Computed values

Q: What does PET-MAD-S 1.6 (machine-learned potential) give for triclinic Fr2Ag3Au3S4 (P-1) (remark: doubtful: it relaxed to a cell whose proportions differ from the given one's by over 8%)?
A: The volume is 31.1 Å3/atom.

Q: What does r2SCAN meta-GGA give for Ag3Tl3Te4Se2 (C2/m)?
A: The formation enthalpy is -0.14 eV per atom.

Q: What does vdW-DF3-opt2 give for trigonal CaMg2Bi2 (P-3m1) ((0001)-plane biaxial strain: -0.75%)?
A: The volume is 29.4 Å3/atom.
Experiment gives unstrained CaMg2Bi2 (P-3m1) a volume of 29.57 Å³/atom (173 K, diffraction).

Task: estimate the PET-OMat-S+D3(BJ) (machine-learned potential) result for antiperovskite Sr3NSb.
Answer: mean phonon thermal conductivity κ_ph at a temperature of 300 K 2.848 W/mK and κ_l,avg (300 K, no isotope scattering) 2.857 W/mK

Q: What does GGA-PBEsol give for tetragonal Ag2AsPN4 (I-4)?
A: The G_VRH is 60.77 GPa, the VRH Young's modulus is 163.0 GPa, the highest zone-center phonon frequency of the computed cell is 939.8 cm-1, the E_mix (ref. AgPN2 and AgAsN2, both I-42d) is 4.545 meV atom⁻¹, the ν_VRH is 0.341 and the polycrystalline longitudinal sound velocity is 6.137 km/s.

Task: estimate the SCAN result for trigonal Sc2S (P-3m1) (+3.6% [1-100] uniaxial strain, lateral dimensions fixed).
Answer: D(E) averaged from about 0.2 eV below to about 0.2 eV above E_F 1.046 states/eV per atom and Fermi velocity averaged over the Fermi surface 2.406 10⁵ m/s

Q: What does SCAN+rVV10 give for monoclinic Cd4ZnSTe4 (Cm) (remark: doubtful: it includes the strain energy of another functional's geometry)?
A: The formation enthalpy is -0.50 eV per atom.

Task: estimate the SevenNet-l3i5 (machine-learned potential) result for monoclinic Rb5NaC2O6F2 (Pm) (remark: without LO-TO splitting).
Answer: top zone-centre optical mode 1377 cm-1

Q: What does MACE-MPA-0 (machine-learned potential) give for tetragonal RuRh3Al4 (P4/mmm)?
A: The elastic stiffness coefficient c44 is 120.6 GPa, the ν_VRH is 0.252, the polycrystalline longitudinal sound velocity is 6.773 km/s, the shear sound speed (polycrystalline) is 3.901 km/s and the Debye temperature Θ_D from the average sound velocity is 541.1 K.

Task: estimate the GGA-PBEsol result for CdHfN2 (I-42d).
Answer: static dielectric constant κ 11.9

Q: What does HSE06 hybrid DFT give for hexagonal TiPtGe (P63/mmc) (remark: doubtful)?
A: The D(E) averaged from about 0.2 eV below to about 0.2 eV above E_F is 0.572 states/eV per atom.

Q: What does r2SCAN+D3(BJ) give for orthorhombic silyl chloride (Cmc21) (pressure: 4 GPa) (remark: without LO-TO splitting)?
A: The top zone-centre optical mode is 2379 cm-1.

Q: What does GGA-PBEsol give for triclinic AgBi3S6 (P-1) (uniaxial [010] strain of +0.8%)?
A: The energy relative to the unstrained structure is 0.317 meV atom⁻¹ and the stress along the uniaxial loading direction (positive for tension) is 0.535 GPa.

Task: estimate the r2SCAN meta-GGA result for monoclinic Cs2AcLaS3O (Pm).
Answer: avg. NN distance at the O site (3 neighbors) 2.475 Å

Task: estimate the GGA-PBEsol result for orthorhombic TiZn5 (Cmmm).
Answer: D(E) averaged from about 0.2 eV below to about 0.2 eV above E_F 0.444 states/eV per atom, G_VRH 56.16 GPa, VRH Young's modulus 143.5 GPa, ν_VRH 0.277, polycrystalline longitudinal sound velocity 4.994 km/s and shear sound speed (polycrystalline) 2.772 km/s

Task: estimate the PET-OMat-S (machine-learned potential) result for rhombohedral Al5P3BiSb (R3m) (remark: without LO-TO splitting).
Answer: top zone-centre optical mode 426 cm-1

Q: What does HSE06 hybrid DFT give for tetragonal indium monoantimonide (P42/mnm)?
A: The computed bandgap is 0.42 eV.
In the lab, InSb (zinc blende, F-43m) shows a band gap of 0.17 eV (300 K, FTIR transmittance).

Q: What does HSE06 hybrid DFT give for rhombohedral Cd4BeSeTe4 (R3m)?
A: The computed minimum direct band gap is 1.393 eV.

Task: estimate the HSE06 hybrid DFT result for LaHg3Al (I4mm).
Answer: volume 24.2 Å3/atom

Task: estimate the PET-OMat-S (machine-learned potential) result for tetragonal CoAgSn4 (P4/mmm).
Answer: elastic stiffness coefficient c44 13.54 GPa, ν_VRH 0.351, polycrystalline longitudinal sound velocity 3.158 km/s, shear sound speed (polycrystalline) 1.512 km/s and Debye temperature Θ_D from the average sound velocity 177.6 K

Q: What does GGA-PBEsol give for Nb2B (R3m) (on the lattice of Zr2B)?
A: The lowest optical phonon frequency at Γ (imaginary shown as negative) is -63.39 cm-1.

Task: estimate the r2SCAN+SOC result for La3Tl3S3TeSe2 (Cm).
Answer: formation enthalpy -1.62 eV per atom

Task: estimate the HSE06 hybrid DFT result for rhombohedral La6IrO12 (R-3).
Answer: volume 15.9 Å3/atom

Task: estimate the GGA-PBEsol result for cubic Sr3ZnN (Pm-3m) (remark: without LO-TO splitting).
Answer: top zone-centre optical mode 204 cm-1

Task: estimate the GGA-PBEsol result for hexagonal dilithium peroxide (P63/mmc) (remark: without LO-TO splitting).
Answer: top zone-centre optical mode 826 cm-1
In the lab, it shows a highest zone-centre phonon of 790 cm⁻¹ (powder, Raman).

Q: What does DFT-LDA give for NiAs-type niobium(II) sulfide ((10-10)-plane biaxial strain: -1.5%)?
A: The lowest optical phonon frequency at Γ (imaginary shown as negative) is 156.5 cm-1.

Task: estimate the SevenNet-0 (machine-learned potential) result for monoclinic Al4N2PSb (Pm) (remark: without LO-TO splitting).
Answer: top zone-centre optical mode 518 cm-1

Task: estimate the r2SCAN meta-GGA result for monoclinic Li2GeSe3 (Cc).
Answer: hole effective mass (harmonic mean over directions) 0.619 m₀

Task: estimate the HISS result for rhombohedral CaYB2O6 (R-3).
Answer: lowest optical phonon frequency at Γ (imaginary shown as negative) 77.72 cm-1

Q: What does SCAN+rVV10 give for tetragonal Rh2CdIn (P4/mmm)?
A: The D(E) averaged from about 0.2 eV below to about 0.2 eV above E_F is 0.337 states/eV per atom and the Fermi velocity averaged over the Fermi surface is 6.044 10⁵ m/s.

Task: estimate the PET-OMAD-S (machine-learned potential) result for orthorhombic Bi2GeO5 (Cmc21) ((100)-plane biaxial strain: +0.75%).
Answer: volume 14.5 Å3/atom
Experimentally, unstrained Bi2GeO5 (Cmc21) has a volume of 14.46 Å³/atom (diffraction).

Task: estimate the GGA-PBEsol result for CdSiP2 (Pna21) (remark: without LO-TO splitting).
Answer: top zone-centre optical mode 487 cm-1